DFT results

Calculations on Ca₃GaO (space group Pm3̄m) (+0.8% equibiaxial strain in (001)) with HSEsol (remark: doubtful: the k-mesh, or the interpolation on it, may be too coarse; without LO-TO splitting) yield a top zone-centre optical mode of 313 cm-1.

Calculations on Ga₂Al₃As₃Sb₂ (space group Imm2) (-1.5% equibiaxial strain in (001)) with hybrid DFT (HSE06) (remark: without LO-TO splitting) yield a top zone-centre optical mode of 381 cm-1.

Calculations on Si₃N (space group P6₃22) with DFT (PBEsol) (remark: without LO-TO splitting) yield a top zone-centre optical mode of 379 cm-1.

With DFT (r2SCAN), we obtain for Y₂CN₂O₂ (space group P3̄m1) (+3% equibiaxial strain in (0001)) (remark: without LO-TO splitting) a top zone-centre optical mode of 2142 cm-1.

With DFT (PBEsol), we obtain for Rh₂Ga₂Ge (space group P3̄m1) (remark: without LO-TO splitting) a top zone-centre optical mode of 235 cm-1.

Calculations on Cu3Nb2O8 (space group P-1) with DFT (PBEsol) (remark: not the ground state; without LO-TO splitting) yield a top zone-centre optical mode of 767 cm-1. Experiment gives it a highest zone-centre phonon of 886 cm⁻¹ (powder, 295 K, Raman).

With PET-OMat-S (machine-learned potential), we obtain for YOs₂Al₂B (space group P4/mmm) (remark: without LO-TO splitting) a top zone-centre optical mode of 632 cm-1.

Calculations on TaReS₃Se (space group P3m1) with rVV10 (remark: without LO-TO splitting) yield a top zone-centre optical mode of 377 cm-1.

With AM05, we obtain for Y₂FeZnC (space group P4/mmm) (remark: without LO-TO splitting) a top zone-centre optical mode of 769 cm-1.

With SevenNet-0 (machine-learned potential), we obtain for Pt3Ni2Au (space group P4/mmm) (at 2.5 GPa) (remark: without LO-TO splitting) a top zone-centre optical mode of 225 cm-1.

With DFT (r2SCAN), we obtain for Zn3In (space group I4/mmm) (remark: without LO-TO splitting) a top zone-centre optical mode of 159 cm-1.

With PET-MAD-S 1.6 (machine-learned potential), we obtain for SiC (space group Imm2) (at p = 10 GPa) (remark: without LO-TO splitting) a top zone-centre optical mode of 957 cm-1. Measurements on SiC (3C (zinc blende), F-43m) at ambient pressure find a highest zone-centre phonon of 797.5 cm⁻¹ (292 K, FTIR reflectance).